Calculated properties

compound & symmetry & experimental value & method & atomic volume [A^3/atom] \\
\hline
Pd3Tl2Se2 & R-3m & - & DFT (r2SCAN) & 21 \\
NaTiCl$_{4}$ & Fmmm & - & DFT (r2SCAN) & 26 \\
NaAsS2 & P21/c & volume 23.00 Å³/atom (diffraction) & r2SCAN+rVV10 & 23 \\
Rb$_{3}$LaF$_{6}$ & P$\bar{3}$m1 & - & DFT (r2SCAN) & 21 \\
Li$_{2}$Cr$_{5}$O$_{7}$ & P$\bar{1}$ & - & r2SCAN+U & 10 \\
Cs2Au4SbP & I-4m2 & - & hybrid DFT (HSE06) & 39 \\
RbZn$_{2}$(BO$_{3}$)Cl$_{2}$ & R32 & - & DFT (r2SCAN) & 22 \\
Ni7Be3Zn2 & P4/mmm & - & DFT (r2SCAN) & 10 \\
Te & Pm-3m & Te (P3121): volume 33.94 Å³/atom (diffraction) & DFT (PBE) & 33 \\
Ti$_{6}$BeAs$_{2}$ & P$\bar{6}$2m & - & DFT (r2SCAN) & 15 \\
SrCuN & Pmmm & SrCuN (Pnma): volume 17.92 Å³/atom (diffraction) & DFT (r2SCAN) & 17 \\
Tl$_{2}$HgI$_{4}$ & Ama2 & - & r2SCAN+rVV10 & 39 \\
RbSrCaCl5 & Ima2 & - & r2SCAN+rVV10 & 27 \\
Ba$_{2}$C$_{2}$O & P$\bar{3}$m1 & - & DFT (PBE) & 22 \\
Ba$_{2}$BeAs$_{2}$ & Pnnm & - & DFT (r2SCAN) & 33 \\
quaternary Heusler HfVCrAl & - & - & r2SCAN+rVV10 & 16 \\
Li$_{3}$Co$_{5}$O$_{8}$ & P2/m & - & r2SCAN+U & 8 \\
Na2PdCl4 & P4/ncc & volume 24.56 Å³/atom (diffraction) & DFT (r2SCAN) & 24 \\
Cs$_{2}$BaEuI$_{6}$ & P31c & - & DFT (PBE) & 59 \\
nickel monoboride (NiB) & I4/mmm & NiB (Cmcm): volume 8.02 Å³/atom (diffraction) & DFT (r2SCAN) & 11 \\
Pa$_{3}$UN$_{6}$ & P2/m & - & DFT (PBE) & 16 \\
Rb$_{2}$Ag$_{2}$GeSe$_{4}$ & Ibam & - & r2SCAN+rVV10 & 28 \\
Cs$_{5}$MnO$_{4}$ & P$\bar{1}$ & - & DFT (r2SCAN) & 26 \\
Ni$_{8}$H & P$\bar{3}$m1 & - & DFT (r2SCAN) & 10 \\
Ca$_{3}$Fe$_{2}$O$_{5}$Cl$_{2}$ & I4/mmm & - & r2SCAN+U+rVV10 & 14 \\
Cs$_{3}$TeI & R3c & - & DFT (r2SCAN) & 69 \\
VReO$_{6}$ & P1 & - & DFT (r2SCAN) & 13 \\
PbReO$_{4}$F & P2$_{1}$ & - & r2SCAN+rVV10 & 15 \\
Mn$_{2}$Co$_{3}$Sb & P$\bar{3}$m1 & - & DFT (r2SCAN) & 13 \\
NbRhBe4 & Cmmm & - & DFT (r2SCAN) & 11 \\
PdCl2 & C2/c & PdCl2 (Pnnm): volume 23.33 Å³/atom (diffraction) & r2SCAN+rVV10 & 23 \\
CsCaSb & P6$_{3}$/mmc & - & r2SCAN+rVV10 & 45 \\